Computed values

When AuIrS2 (P2/c, No. 13) is calculated with HSE, the computed VBM–CBM gap is 1.28 eV.
We ran r²SCAN on BaTi2F11 (Ima2) and found that its computed VBM–CBM gap is 1.39 eV.
When Gd4PtSi3 (Pm, No. 6) is calculated with HSE, the computed VBM–CBM gap is 0.00 eV.
We ran HSE on CsLuPo2 (R-3m, No. 166) and found that its computed VBM–CBM gap is 1.69 eV.
We ran HSE on FNa3Se (Pm-3m, No. 221) and found that its computed VBM–CBM gap is 3.25 eV.
We ran HSE on FNbO2 (Ima2, No. 46) and found that its computed VBM–CBM gap is 3.74 eV. Measurements on FNbO2 (alloy, Pm-3m) find a band gap of 3.1 eV (diffuse reflectance).
When HoK2PmTe4 (P2/m, No. 10) is calculated with r2SCAN+rVV10 (remark: 4f levels left out), the computed VBM–CBM gap is 1.50 eV.
We ran r²SCAN on BaGa6Ir (P4/mmm, No. 123) and found that its computed VBM–CBM gap is 0.00 eV.